tetragonal CuSn₂ (I4/mcm, #140), at the lattice parameters of AgSn₂ by DFT-PBEsol (remark: without LO-TO splitting) → highest optical phonon frequency at Γ 96 cm^-1
tetragonal TiRh₄Zn₂Ga (P4/mmm, #123) by PET-OMat-S (machine-learned potential) → min. optical phonon freq. at Γ (imag. as negative) 109.1 cm^-1
AlN, (112̄0) plane strained biaxially by -2.25% by DFT-r2SCAN (remark: without LO-TO splitting) → highest optical phonon frequency at Γ 766 cm^-1; vs measured: AlN (F-43m): highest zone-centre phonon 646 cm⁻¹ (film, infrared spectroscopic ellipsometry)
cubic MnNi₂Ga (Fm3̄m, #225) by DFT-r2SCAN → min. optical phonon freq. at Γ (imag. as negative) 183.9 cm^-1
AlBP2 (R3m) by optB88-vdW → calculated electronic band gap 0.8 eV
trigonal HfMoSi₂C₄ (P3m1, #156), (0001) plane strained biaxially by +1% by DFT-PBEsol (remark: doubtful: the average over energy may be far from the value at the Fermi level itself, and can even change the other way) → electronic density of states near the Fermi level (within about 0.2 eV) 0.342 states/eV per atom
monoclinic NaAl₂S₃I (Cm, #8) by DFT-PBEsol → Voigt–Reuss–Hill shear modulus 6.90 GPa, E_Hill 19.00 GPa, ν_VRH 0.377, longitudinal acoustic velocity (polycrystalline average) 3.581 km/s, transverse sound velocity vt of the polycrystalline aggregate 1.593 km/s
tetragonal CuTiGe (I4/mmm, #139) by DFT-HSE06 → formation enthalpy -0.5 eV atom⁻¹
monoclinic BiAsS (C2/m, #12), 1 GPa by r²SCAN+D3(BJ) (remark: without LO-TO splitting) → highest optical phonon frequency at Γ 221 cm^-1
Sc2Mn3Ir (R-3m) by WC (remark: doubtful) → net magnetization 0.1 Bohr magnetons per atom
hexagonal SrPt₂Hg₃ (P6/mmm, #191), sheared by +1.12% between the [0001] and [112̄0] axes by DFT-HSE06 → min. optical phonon freq. at Γ (imag. as negative) 28.64 cm^-1
trigonal InGa₂Al₃Sb₆ (P3m1, #156), (112̄0) plane strained biaxially by +2% by DFT-r2SCAN → cell length a 4.457 Å, length of lattice vector c 22.00 Å, D_calc 4.749 g/cm³, mean NN distance 2.705 Å, shortest bond length from Ga to its first coordination sphere 2.695 Å, longest Ga bond length in the first coordination shell 2.728 Å
trigonal ordered Zr₀.₅Ti₀.₅C (P3̄m1, #164) by DFT-HSE06 → electronic density of states near the Fermi level (within about 0.2 eV) 0.114 states/eV per atom
TiCo2Ni (P4/mmm) by PBEsol+DMFT → largest long-lived d-shell local moment in the paramagnetic state 0.439 μ_B, largest equal-time local magnetic moment of any d shell 1.616 μ_B, effective mass enhancement 1.742
orthorhombic Ta₃Ir₅ (Amm2, #38), 6 GPa by DFT-PBEsol → cell volume per atom 15 Å^3/atom
orthorhombic Nb₃WC₂N₂ (Pmm2, #25) by r²SCAN+SOC (remark: doubtful: it includes the strain energy of another functional's geometry) → formation enthalpy -0.7 eV atom⁻¹
AgGaGeO4 (I-4), on the lattice of AgAlGeO4 by DFT-r2SCAN → mean NN distance 1.844 Å, mean distance between the gallium site and the 4 closest atoms 1.829 Å
monoclinic Ca₆SeTeS₄ (C2, #5) by DFT-HSE06 → cell volume per atom 25 Å^3/atom
tetragonal Ni₇Al (I4/mmm, #139), (100) plane strained biaxially by -0.75% by DFT-HSE06 → net magnetization 0.6 Bohr magnetons per atom
In2Si2S3O3 (P1), +2% uniaxial strain along [001], other dimensions held by DFT-HSE06 → min. optical phonon freq. at Γ (imag. as negative) 57.32 cm^-1
rhombohedral ZnInF₆ (R3̄, #148), sheared by +5.4% between the [0001] and [11̄00] axes by DFT-r2SCAN (remark: without LO-TO splitting) → highest optical phonon frequency at Γ 549 cm^-1
calcium titanate-type MgAl₂O₄, +2.25% uniaxial strain parallel to [100] by DFT-PBEsol → min. optical phonon freq. at Γ (imag. as negative) 102.2 cm^-1, average high-frequency dielectric constant 3.358, directionally averaged long-wavelength refractive index 1.833; vs measured: unstrained MgAl2O4 (Fd-3m): electronic permittivity 3 (from n squared); unstrained MgAl2O4 (spinel, Fd-3m): refractive index 1.719 (at 589 nm, artificial)
tetragonal ScKTe₂ (P4̄2₁m, #113) by PET-OMAD-S (machine-learned potential) (remark: without LO-TO splitting) → highest optical phonon frequency at Γ 271 cm^-1
monoclinic Cu₂CdSiTe₃Se (Cm, #8) by DFT-HSE06 → calculated electronic band gap 1.2 eV